DFT results

Within DFT (r2SCAN), CaV₄O₈ [R3̄m, rhombohedral] is found to have a total magnetic moment per atom of 0.46 μ_B/atom.
Within DFT (LDA), MnCo₃ [Pm3̄m, cubic] is found to have a DOS within ~0.2 eV of EF of 1.951 states/eV per atom, a ⟨vF⟩ of 2.169 10⁵ m/s and a maximum site-projected spin moment of 0.000 Bohr magnetons. Experimentally, Co0.75Mn0.25 (alloy, Fm-3m) has an ordered moment of 0.6 μB (for Co, average moment).
Ba₂InNbO₆ [P4/mmm, tetragonal] was studied in PBE0+D3(BJ)-ATM, where its calculated energy gap equals 2.01 eV.
L10 NiZn (+1% [110] uniaxial strain) was studied in DFT-PBE, where its DOS within ~0.2 eV of EF equals 0.314 states/eV per atom, its strain energy equals 0.378 meV per atom and its uniaxial stress σ (positive in tension) equals 1.003 GPa.
Within SevenNet-0+D3(BJ) (machine-learned potential), GaAlWO₆ [P4̄2₁m, tetragonal] is found to have a V/N of 10.3 Å^3/atom.
CsBaI3 [Pm-3m] was studied in DFT-PBEsol, where its V/N equals 58.0 Å^3/atom.
Ga2AsSb [P-4m2] (at 3 GPa) was studied in DFT-PBE, where its DOS within ~0.2 eV of EF equals 0.379 states/eV per atom.
Within PET-OMAD-S (machine-learned potential), Si [Ia3̄, cubic] (biaxial ε∥ = +1%, (001) plane) (remark: without LO-TO splitting) is found to have a highest Γ-point phonon frequency of 457 1/cm. Experimentally, unstrained Si (Fd-3m) has a highest zone-centre phonon of 520 cm⁻¹ (Raman scattering).
Within GW (G₀W₀@PBE), Mg₂PBr [R3m, rhombohedral] (using the Mg₂PI cell parameters) is found to have a calculated Eg (direct) of 1.400 eV.
SrCd2As2 [P-3m1] (+2% uniaxial strain along [1-100]) was studied in DFT-PBEsol (remark: doubtful: the gap is so narrow that the bands may be crossed or inverted), where its calculated energy gap equals 0.10 eV.
HgI [P6₃mc, hexagonal] was studied in r²SCAN+D3(BJ), where its volumetric mass density equals 7.079 g/cm³, its average nearest-neighbor distance equals 2.947 Å, its a-axis length equals 4.244 Å, its cell parameter along the c axis equals 9.849 Å and its minimum Hg–neighbor distance d_min equals 2.947 Å. In experiments on HgI (tetragonal, I4/mmm), the density is 7.7 g/cm³ (X-ray density).
Within HSE06@PBE, MgSnS₂ [P4/nmm, tetragonal] (at 6 GPa) is found to have a calculated energy gap of 0.76 eV.